Calculated properties

[PBEsol] rhombohedral AuCrO2 [R-3m, no. 166] (remark: not the ground state): average volume per atom = 11.8 A^3/atom
[r2SCAN] orthorhombic Ag5NiSn2 [Pmm2, no. 25]: average volume per atom = 17.7 A^3/atom
[PET-OMat-S (machine-learned potential)] quaternary Heusler CrFeCoGa: average volume per atom = 12.4 A^3/atom
[PBE] trigonal CsScMo2O8 [P-3m1, no. 164]: average volume per atom = 21.0 A^3/atom
[LDA] orthorhombic InGa2P2As [Imm2, no. 44]: average volume per atom = 22.3 A^3/atom
[revPBE] orthorhombic RbOH [Cmcm, no. 63], +2% (001) biaxial strain (remark: doubtful: it relaxed to a cell whose proportions differ from the given one's by over 8%): average volume per atom = 21.7 A^3/atom
[PBE] 2H-SiC [P63mc, no. 186], +1.5% (0001) biaxial strain: average volume per atom = 10.9 A^3/atom; vs experiment: unstrained SiC (P63mc): volume 10.34 Å³/atom (diffraction)
[SevenNet-l3i5 (machine-learned potential)] cubic MgZnGa4O8 [F-43m, no. 216], -2.4% (110) biaxial strain: average volume per atom = 10.5 A^3/atom
[MACE-MPA-0 (machine-learned potential)] tetragonal Ba2SnPbO6 [P4/mmm, no. 123]: average volume per atom = 15.6 A^3/atom
[r2SCAN] cubic KLaHf2O6 [Fm-3m, no. 225]: average volume per atom = 13.9 A^3/atom
[revTPSS] trigonal ScInN2 [P3m1, no. 156]: average volume per atom = 15.2 A^3/atom
[AM05] Hg2Zn3S2Se3 [R3m]: average volume per atom = 24.5 A^3/atom
[MACE-MPA-0 (machine-learned potential)] InGaAlP3 [Imm2], +1% biaxial strain in the (001) plane: average volume per atom = 22.8 A^3/atom
[MACE-MPA-0 (machine-learned potential)] orthorhombic Co3NiSi8 [Cmmm, no. 65], P = 10 GPa: average volume per atom = 12.5 A^3/atom
[PBEsol] orthorhombic BaPbHf2O6 [Pmm2, no. 25], +0.8% uniaxial strain parallel to [001]: average volume per atom = 14.2 A^3/atom
[revPBE] cubic PbTiO3 [Pm-3m]: average volume per atom = 12.7 A^3/atom; vs experiment: PbTiO3 (P4mm): volume 12.62 Å³/atom (298 K, diffraction)
[SevenNet-l3i5 (machine-learned potential)] orthorhombic WPtSi [Amm2, no. 38] (remark: doubtful: it relaxed to a cell whose proportions differ from the given one's by over 8%): average volume per atom = 15.1 A^3/atom
[PBE+D3] SiAs2O7 [P63/m]: average volume per atom = 13.3 A^3/atom
[MACE-MPA-0+D3(BJ) (machine-learned potential)] rhombohedral YSc4N5 [R-3m, no. 166], -1% uniaxial strain parallel to [0001]: average volume per atom = 11.8 A^3/atom
[r2SCAN] tetragonal Ti3Si [P42/n, no. 86]: average volume per atom = 16.2 A^3/atom
[PBEsol] hexagonal Tl [P63/mmc, no. 194], +1% (0001) biaxial strain (remark: doubtful: the k-mesh, or the interpolation on it, may be too coarse): average volume per atom = 29.7 A^3/atom; vs experiment: unstrained Tl (P63/mmc): volume 28.04 Å³/atom (5 K, diffraction)
[PBE] orthorhombic In2Ga2SeTe3 [Fmm2, no. 42]: average volume per atom = 30.1 A^3/atom
[PBEsol] monoclinic Pd3In2Bi2 [C2/m, no. 12]: average volume per atom = 21.5 A^3/atom
[PBEsol] tetragonal NaSnIBr2 [P4/mmm, no. 123]: average volume per atom = 39.9 A^3/atom